ZnPbCdMgSe4 (space group I-4, #82), ε_[110] = -1%, uniaxial by PBEsol+D3 → calculated band gap 1.17 eV
CrB-type YGe, applied [010]–[100] shear of +1.2% by MS0 → density of states within about 0.2 eV of the Fermi level 0.468 states/eV per atom, mean Fermi velocity 4.889 10⁵ m/s, energy relative to the unstrained cell 0.517 meV/atom, shear stress 0.623 GPa
ZrIr2In (space group Fm-3m) by DFT (PBEsol) → lowest optical phonon at the zone centre (negative if imaginary) 92.18 cm⁻¹
Co2IrNb (space group P4/mmm, #123) by DFT (r2SCAN) → formation energy -0.23 eV/atom
ordered Mg0.25Hg0.75S (space group P3m1, #156), applied [1-100]–[0001] shear of +4.5% by MACE-MPA-0 (machine-learned potential) → lowest optical phonon at the zone centre (negative if imaginary) 22.34 cm⁻¹
MoTi5CN5 (space group P3m1, #156) by SevenNet-0 (machine-learned potential) (remark: without LO-TO splitting) → highest zone-center phonon 621 cm-1
Cd2CaCs2Te4 (space group C2/m, #12) by DFT (PBEsol) → static dielectric constant 11.3
ordered In0.4Ga0.6As0.8Sb0.2 (space group R3m, #160) by DFT (LDA) → volume 25.5 Å³/atom
ordered InP0.25As0.25Sb0.5 (space group P-42m, #111) by DFT (PBEsol) → volume 30.5 Å³/atom
VNbCSn (space group P-3m1) by PBEsol+SOC → density of states within about 0.2 eV of the Fermi level 0.573 states/eV per atom
wurtzite SiGe (space group P63mc) by DFT (r2SCAN) → lattice constant a 3.904 Å, lattice constant c 6.450 Å, density 3.930 g/cm³, mean distance to the nearest neighbour 2.396 Å, shortest distance from Si to its first shell of neighbours 2.396 Å, longest distance from Si to its first shell of neighbours 2.413 Å
HfIn2Br2I4 (space group C2/m, #12) by TM → formation energy -1.02 eV/atom
GaZr2N (space group R-3m, #166) by SevenNet-0 (machine-learned potential) → formation energy -1.14 eV/atom
Pd6VTiSc4 (space group C2/m, #12) by DFT (r2SCAN) (remark: doubtful; without LO-TO splitting) → highest zone-center phonon 248 cm-1
CuIn3As2S2 (space group P-4m2), on the lattice of CuIn3P2S2 by HSE12s → calculated smallest direct gap 0.995 eV
ScHfP2 (space group C2/m) by hybrid DFT (HSE06) → density of states within about 0.4 eV of the Fermi level 0.288 states/eV per atom
ordered In0.5Ga0.5Te (space group P3m1, #156), (0001) in-plane biaxial strain of -2.4% by HSEsol → calculated smallest direct gap 1.393 eV
ZnMg2Cu3Ir6 (space group Cmm2, #35) by DFT (PBEsol) (remark: doubtful: it relaxed to a cell whose proportions differ from the given one's by over 8%) → longitudinal speed of sound in a polycrystal 4.626 km/s, transverse speed of sound in a polycrystal 2.576 km/s, elastic Debye temperature 355.4 K
ordered Sn0.1Ge0.3Si0.6 (space group I-4m2, #119) by DFT (r2SCAN) → electron effective mass 0.27 m_e
CuLa3GeSe7 (space group P63, #173) by hybrid DFT (HSE06) → calculated band gap 2.22 eV [experiment: band gap 2.0 eV (hexagonal, approximate value)]
CuAgHf2 (space group P4mm, #99) by DFT (r2SCAN) → formation energy -0.11 eV/atom
AlZn2CuSe4 (space group I-42m, #121) by DFT (r2SCAN) (remark: without LO-TO splitting) → highest zone-center phonon 350 cm-1
AlGa3N2SbP (space group Cm, #8) by hybrid DFT (HSE06) → calculated band gap 0.00 eV
IBrCl2 (space group P-1, #2) by rVV10 (remark: doubtful) → hole mass (harmonic mean over directions) 2.456 m_e
Ag2CdSiSe4 (space group I-42m), +1% uniaxial strain along [001], other dimensions held by hybrid DFT (HSE06) → calculated band gap 1.32 eV
Zr2S (space group Cmcm, #63) by DFT (r2SCAN) → volume 20.4 Å³/atom
Sc2Y2CAs2 (space group I4/mmm, #139) by PET-OMAD-S (machine-learned potential) → elastic constant C44 25.56 GPa, Poisson's ratio (Hill average) 0.276, longitudinal speed of sound in a polycrystal 5.439 km/s, transverse speed of sound in a polycrystal 3.026 km/s, elastic Debye temperature 371.8 K
GaAl2P3 (space group Imm2), +2% uniaxial strain along [100], other dimensions held by hybrid DFT (HSE06) → calculated smallest direct gap 2.690 eV
Al3CuNiIr (space group P4mm, #99) by DFT (r2SCAN) → resistivity at 300 K 9.8 μΩ cm
N3SO2F (space group Cc, #9), under 1 GPa by HSE06+D3(BJ) (remark: without LO-TO splitting) → highest zone-center phonon 2363 cm-1
ordered Ba0.8Ca0.2Se (space group R-3m, #166), applied [0001]–[1-100] shear of +3.38% by DFT (PBEsol) → energy relative to the unstrained cell 3.995 meV/atom, shear stress 1.160 GPa
α-Li2O, +4.5% strain along the [001] axis, no transverse cell relaxation by r2SCAN+D4 (remark: without LO-TO splitting) → highest zone-center phonon 547 cm-1 [experiment: unstrained Li2O (antifluorite, Fm-3m): highest zone-centre phonon 520 cm⁻¹ (powder, Raman spectroscopy)]